DFT (PBEsol) run on Al3Ga3Sb4As2 (space group P3m1) finished: minimum optical phonon frequency ω_min at the Γ point (imaginary modes negative) = 30.62 1/cm
hybrid DFT (HSE06) run on Y6Ga3O2 (space group I4/mmm) finished: atomic volume = 22.5 Å3/atom
r²SCAN+D3(BJ) run on C12H14N4O6Zn (space group P-1) finished: atomic volume = 9.3 Å3/atom; vs expt.: volume 9.92 Å³/atom (293 K, diffraction)
DFT (PBEsol) run on MgZn7O8 (space group Cm), biaxial ε_∥ = +1.6%, (100) plane finished: atomic volume = 12.0 Å3/atom
WC run on Ca2Cu3As (space group R-3m) (remark: doubtful: it includes the strain energy of another functional's geometry) finished: ΔE_f = -0.31 eV/atom
hybrid DFT (HSE06) run on Ag2HgSiSe2Te2 (space group Pm), uniaxial strain ε = -2.4% along [001] finished: computed E_g^dir = 0.583 eV
HISS run on MnFeCo2Pt6 (space group P21/m) (remark: not the ground state) finished: magnetic moment = 1.45 μ_B/atom
HSE06+D3 run on C6H7NS3 (space group P21/m) finished: atomic volume = 12.4 Å3/atom
DFT (PBEsol) run on CoNiIn2 (space group P3m1) (remark: doubtful) finished: ⟨v_F⟩ = 2.049 10⁵ m/s
optB88-vdW run on Ag5Li3 (space group P4/mmm), +1% biaxial strain in the (110) plane finished: DOS within ~0.2 eV of E_F = 0.352 states/eV per atom
hybrid DFT (HSE06) run on TaW6Ti (space group P4/mmm) finished: DOS within ~0.2 eV of E_F = 0.504 states/eV per atom, Hill shear modulus = 90.05 GPa, Young's modulus E in the Hill approximation = 244.4 GPa, elastic stiffness c11 = 407.7 GPa, elastic stiffness c12 = 236.4 GPa, elastic stiffness c13 = 211.8 GPa
OFR2 run on B2 IrAl, uniaxial strain ε = +1.5% along [001] (remark: doubtful) finished: ⟨v_F⟩ = 4.157 10⁵ m/s